First-principles data

LAK run on Sr2ZrNbO6 (P4/mmm) finished: density of states within about 0.2 eV of the Fermi level = 0.267 states/eV per atom
r2SCAN run on HfSi3Ti2V2 (No. 47) finished: density = 6.470 g/cm³, mean distance to the nearest neighbour = 2.585 Å, lattice constant a = 3.527 Å, lattice constant b = 4.197 Å, lattice constant c = 7.982 Å, mean distance from the Hf site to its 12 nearest neighbours = 2.855 Å
PBEsol run on lead(II) oxide, 2D form, uniaxial ΔL/L_0 = -1.5% along the in-plane direction orthogonal to a shortest lattice vector finished: electron affinity = 2.1 eV
PBE run on iridium oxide (No. 136), -0.75% (001) biaxial strain finished: density of states within about 0.2 eV of the Fermi level = 0.472 states/eV per atom
PBE+D3(BJ) run on CdI2-type hafnium diselenide finished: bulk modulus = 37 GPa
r2SCAN run on AuK4Pb4Pd3 (No. 21) (remark: doubtful: it includes the strain energy of another functional's geometry) finished: energy of formation = -0.3 eV per atom
PBE run on NaLaSbI (P4/mmm) (remark: without LO-TO splitting) finished: top optical phonon = 116 cm⁻¹
PBEsol run on manganese metavanadate (No. 12) (remark: doubtful) finished: largest spin moment on one atom = 3.637 μB
PBE run on Mn2STe (P21/m), -2.4% uniaxial strain along [001] (remark: doubtful) finished: density of states within about 0.2 eV of the Fermi level = 0.093 states/eV per atom
PBEsol run on GeO4Ti (No. 113), using the HfGeO4 cell parameters finished: lowest optical phonon at the zone centre (negative if imaginary) = -147.8 cm⁻¹
PBE run on Fe5Ni (No. 65), under +4.5% shear between [100] and [010] finished: density of states within about 0.2 eV of the Fermi level = 0.962 states/eV per atom, spin polarisation near the Fermi level = -43.09 %, largest spin moment on one atom = 2.701 μB, energy relative to the unstrained cell = 4.117 meV/atom, shear stress = 2.422 GPa
LDA run on Pd2Ag7Cu3Sn4 (Pm), -3.6% uniaxial strain along [001] finished: density of states within about 0.4 eV of the Fermi level = 0.311 states/eV per atom
GFN1-xTB (tight binding) run on Mo3S4Se4Ta (No. 156) (remark: doubtful: it relaxed to a cell whose proportions differ from the given one's by over 8%) finished: density of states within about 0.4 eV of the Fermi level = 0.265 states/eV per atom
GW (G0W0@LDA) run on rutile tin dioxide (No. 136) finished: calculated smallest direct gap = 2.707 eV [expt.: band gap = 3.6 eV (300 K, optical)]
PBEsol run on Sb3ScSe2Te4, 2D form, +4.8% in-plane uniaxial strain perpendicular to the shortest lattice vector, other dimensions fixed (remark: doubtful) finished: ionization potential = 5.0 eV
PBEsol+D3(BJ) run on Al4AsGa4N7 (No. 6) (remark: doubtful: it includes the strain energy of another functional's geometry) finished: energy of formation = -0.8 eV per atom